Calculated properties

alpha-Bi2SeO5, +3% (001) biaxial strain
functional: HSE06+D3(BJ)
calculated minimum direct band gap: 4.342 eV

RhMo3 in Fm-3m
functional: HISS
calculated energy band gap: 0.0 eV

Al2ZnO4 spinel, ε_[111] = -1.5%, uniaxial
functional: optB86b-vdW
strain energy: 2.427 meV atom⁻¹
uniaxial tensile stress (negative in compression): -5.092 GPa

ordered Cd0.25Hg0.5Zn0.25Te in P-4m2, +2% (110) biaxial strain
functional: r2SCAN+rVV10+SOC
V/N: 33 Å^3/atom

CuScSe2 in C2/m
functional: r²SCAN
ΔE_f: -1.3 eV/atom

ZnMgK2STe2 in Cm
functional: HSE
calculated minimum direct band gap: 3.037 eV

AlInAsBi in Pmm2
functional: HSE
bulk modulus: 51 GPa

Al4ZnAs4S in R3m
functional: HISS
calculated minimum direct band gap: 2.692 eV

Sn2CdAs2 in R-3m
functional: r2SCAN+rVV10+SOC
ΔE_f: -0.1 eV/atom

antifluorite Li2O, ε_[001] = -1%, uniaxial
functional: PBEsol+D3(BJ)
strain energy: 0.484 meV atom⁻¹
uniaxial tensile stress (negative in compression): -2.063 GPa

Bi3YO4Se2 in Amm2, +1% (001) biaxial strain
functional: r²SCAN
lattice parameter along the a axis: 5.529 Å
unit cell dimension b: 5.529 Å
unit-cell edge length c: 12.15 Å
density: 8.385 g/cm3
average nearest-neighbour interatomic distance: 2.477 Å
shortest Se–X distance (X in the first shell): 3.215 Å

SiC in I212121, +0.5% biaxial strain in the (001) plane
functional: non-SCC DFTB (tight binding)
V/N: 12 Å^3/atom
measured: unstrained SiC (51-layer polytype, R3m): volume = 10.34 Å³/atom (diffraction)

CrB-type NbB
functional: rSCAN
DOS within ~0.2 eV of E_F: 0.233 states/eV per atom
average Fermi velocity: 6.080 10⁵ m/s

ordered NaAlSe0.5S1.5 in P1
functional: PET-OMat-S (machine-learned potential)
V/N: 24 Å^3/atom

AlZr2Y in P4/mmm
functional: HSE
elastic constant C33: 116.3 GPa
elastic constant C44: 50.86 GPa
ν_H: 0.257
longitudinal sound speed in the polycrystalline material: 5.085 km s⁻¹
polycrystalline transverse sound velocity: 2.910 km s⁻¹
Θ_D (elastic): 340.4 K

SnHf3S8 in P2
functional: r²SCAN
V/N: 22 Å^3/atom

In2Au5Ag in I4/mmm
functional: SOGGA
ΔE_f: -0.1 eV/atom

Sn2Au4SbBi in I4/mmm
functional: rMS-RPBEl
remark: doubtful: it includes the strain energy of another functional's geometry
ΔE_f: -0.1 eV/atom

CuSbAs2 in I-42d
functional: GGA-PBEsol
DOS within ~0.2 eV of E_F: 0.164 states/eV per atom
Hill shear modulus: 26.65 GPa
VRH Young's modulus: 70.77 GPa
elastic constant C11: 91.66 GPa
elastic constant C12: 58.04 GPa
elastic constant C13: 55.38 GPa

AlBAsSb in Pmm2, +0.5% (001) biaxial strain
functional: GGA-PBEsol
V/N: 21 Å^3/atom

InSbGeTe4 in R3m, +1% (0001) biaxial strain
functional: r2SCAN+rVV10
strain component in the direction normal to (0001): -1.097 %

ordered SrZn0.5Cd1.5AlSi in C2
functional: r²SCAN
lowest optical phonon frequency at Γ (imaginary shown as negative): 71.91 cm^-1

Zn4ScCa in F-43m
functional: LDA
calculated energy band gap: 0.0 eV

Al5Ta3 in Cmmm
functional: GAM
bulk modulus: 159 GPa

3R delafossite CuYO2
functional: r2SCAN+D3(BJ)
lowest optical phonon frequency at Γ (imaginary shown as negative): 126.5 cm^-1
mean clamped-ion dielectric constant: 4.652
directionally averaged long-wavelength refractive index: 2.157
birefringence Δn (n_e − n_o): -0.160

CoMn in Pm-3m, +1.2% (110) biaxial strain
functional: MACE-MPA-0 (machine-learned potential)
strain energy: 3.932 meV atom⁻¹
half-trace of the in-plane stress tensor (compression negative): 4.297 GPa

OsCsF6 in R-3m, cell parameters taken from FrOsF6
functional: r²SCAN
net magnetic moment μ: 0.4 μB/atom

Ta2O5 in Cmmm, at 3 GPa
functional: GGA-PBEsol
lattice parameter along the a axis: 3.828 Å
unit cell dimension b: 12.96 Å
unit-cell edge length c: 3.852 Å
density: 7.682 g/cm3
average nearest-neighbour interatomic distance: 1.928 Å
shortest O–X distance (X in the first shell): 1.895 Å
measured: Ta2O5 (α, tetragonal) at ambient pressure: density = 8.37 g/cm³

Cd6SeS5 in P-62m
functional: GGA-PBEsol
bulk modulus: 80 GPa

TaNbWMo in F-43m
functional: AM05
V/N: 16 Å^3/atom

Hf3MgC4 in Pm-3m
functional: MACE-MPA-0 (machine-learned potential)
longitudinal sound speed in the polycrystalline material: 6.245 km s⁻¹
polycrystalline transverse sound velocity: 3.678 km s⁻¹
Θ_D (elastic): 523.0 K

TaRu3Ga2 in P4/mmm
functional: HSE
Hill shear modulus: 124.2 GPa
VRH Young's modulus: 318.6 GPa
elastic constant C11: 445.8 GPa
elastic constant C12: 152.6 GPa
elastic constant C13: 147.6 GPa
elastic constant C33: 412.4 GPa